[HSE06] tetragonal KCuCl2 (space group I-42d), -1.5% (001) biaxial strain: calculated band-gap energy = 3.11 eV
[HSE06+D3] CdI2-type nickel dioxide, applied [11-20]–[0001] shear of +3%: calculated band-gap energy = 2.65 eV
[optB86b-vdW] orthorhombic Co2MnNiB2 (space group Fmm2), applied [001]–[100] shear of +2.25%: calculated band-gap energy = 0.00 eV
[PBEsol+SOC] Cu3Au-type Ni3Sn: calculated band-gap energy = 0.00 eV; vs experiment: Ni3Sn (P63/mmc): band gap = 0 eV (metallic, no gap)
[HSE06] beta-ZrSi (space group Cmcm), +3% biaxial strain in the (010) plane: calculated band-gap energy = 0.00 eV; vs experiment: unstrained ZrSi (phase not stated): band gap = 0 eV (metallic, no gap)
[HSE06] monoclinic Na2AuCoO4 (space group Pm): calculated band-gap energy = 3.60 eV
[DD-RSH-CAM] monoclinic scandium tantalate (ScTaO4) (space group C2/m): calculated band-gap energy = 6.85 eV
[HSE06] trigonal MgZn3O4 (space group P3m1), uniaxially strained by +2.25% along [0001], zero transverse strain: calculated band-gap energy = 2.83 eV; vs experiment: Mg0.25Zn0.75O (alloy, wurtzite, P63mc): band gap = 3.8 eV (film, 300 K, optical absorption)
[HSE06] SnO (space group Pmn21): calculated band-gap energy = 2.07 eV; vs experiment: SnO (P4/nmm): band gap = 0.7 eV (indirect, approximate)
[HSE06+D3(BJ)] monoclinic ZrTiTe4 (space group C2/m), uniaxially strained by +2.4% along [100], zero transverse strain: calculated band-gap energy = 0.00 eV
[PBEsol] tetragonal BaMnAs (space group P4/nmm): calculated band-gap energy = 0.00 eV
[optPBE-vdW] tetragonal BaPtAuGe2 (space group I-4m2): calculated band-gap energy = 0.00 eV
[r2SCAN] Ta5V (space group P4/mmm), -1.5% uniaxial strain along [110]: calculated band-gap energy = 0.00 eV
[rSCAN] rocksalt gallium(III) nitride (space group Fm-3m), -2% uniaxial deformation along [001]: calculated band-gap energy = 0.94 eV; vs experiment: unstrained GaN (hexagonal): band gap = 3.4 eV (298 K, direct, approximate)
[HSE06] ScCoZn (space group Imma): calculated band-gap energy = 0.00 eV
[HISS] orthorhombic Sc4Bi2AsTe (space group Cmmm): calculated band-gap energy = 0.00 eV
[DSH] monoclinic BaSrZrS4 (space group P21/m): calculated band-gap energy = 4.07 eV
[evGW0@r2SCAN] tetragonal AgIn2PS2 (space group I-4m2): calculated band-gap energy = 1.05 eV
[revM06] tetragonal K2N3I (space group P4/mbm): calculated band-gap energy = 6.51 eV
[revTPSS] LaNiBi (space group F-43m): calculated band-gap energy = 0.33 eV
[HSE06] monoclinic Ga3GeCN3 (space group Pm), at a pressure of 4.5 GPa: calculated band-gap energy = 3.40 eV
[DSH] monoclinic Ca5As8 (space group C2/m): calculated band-gap energy = 1.28 eV
[HSE06] tetragonal Li2InAlS4 (space group I-42m): calculated band-gap energy = 3.40 eV
[LDA] rocksalt indium(III) arsenide, at the lattice parameters of InP: calculated band-gap energy = 0.00 eV; vs experiment: unstrained InAs (phase not stated): band gap = 0.36 eV (direct, approximate value)